DFT results

Formula & Symmetry & System & experimental value & Method & Remark & Result \\
\hline
AlScLu$_{2}$O$_{6}$ & #146 & Hf dopant on a Sc site, substitution level 1/4 & - & HSE & - & substitution energy 1.90 eV \\
silica & #15 & - & SiO2 (P3121): band gap 8.6 eV (XPS valence edge plus core-level electron energy loss onset) & TASK & - & calculated widest DOS gap near the Fermi level E$_{F}$ 8.751 eV; calculated energy gap between occupied and unoccupied states 8.751 eV \\
AlCu$_{2}$ & - & (001) surface slab, ~8 Å thick ({0001} of the parent hexagonal lattice), outermost Al replaced by Sn & - & GGA-PBEsol & - & near-Fermi-level density of states (DOS, window half-width ≈ 0.2 eV) 0.361 states/eV per atom \\
Al$_{5}$P$_{3}$As$_{2}$ (100) surface & #5 & film 13.2 angstroms in thickness & - & GGA-PBEsol & - & surface energy 1.46 J/m^2 \\
GeCr$_{2}$VSe$_{6}$ & #146 & neutral vanadium vacancy defect, simulation box of 40 atoms & - & PBEsol+DMFT & - & long-time d-shell moment in the paramagnet (maximum over sites) 3.285 μB; largest instantaneous d-electron local moment 3.506 μB \\
HfCu$_{2}$Tl$_{2}$S$_{4}$ (010) surface & #12 & film 3.7 angstroms in thickness & - & N12 & doubtful: it includes the strain energy of another functional's geometry & surface energy 0.22 J/m^2 \\
La2SnI2 & P-3m1 & - & - & rVV10 & - & c$_{33}$ 30.62 GPa; c$_{44}$ 9.79 GPa; ν$_{VRH}$ 0.294 \\
CoIr$_{2}$Mo & #63 & Ni dopant on a Co site, substitution level 1/8 & - & HSE & - & substitution energy -0.51 eV \\
CrK$_{2}$OF$_{5}$ & #63 & S dopant on a F site (site 2 of 3), with 10% sulfur & - & optB86b-vdW+U & - & total magnetization of the cell 3 μB; largest on-site spin moment 1.368 μB \\
Ti$_{13}$Si$_{3}$ & #25 & neutral Si vacancy defect (site 1 of 3), simulation box of 32 atoms & - & r²SCAN & - & mean outward NN displacement Δr around the defect 0.032 angstrom; displacement d$_{max}$ of the most displaced host atom 0.106 angstrom \\
Ta2Ni4AlGe5 & I4/mmm & - & - & BEEF-vdW & doubtful: the cell and its end members may not have kept one structure & alloy formation enthalpy from the P4/mmm parent compounds TaNi$_{2}$Al$_{3}$ and TaNi$_{2}$Ge$_{3}$ -6.600 meV atom⁻¹ \\
NbTa$_{5}$N$_{3}$ & #146 & neutral N vacancy defect, simulation box of 36 atoms & - & r²SCAN & - & near-Fermi-level density of states (DOS, window half-width ≈ 0.4 eV) 0.438 states/eV per atom \\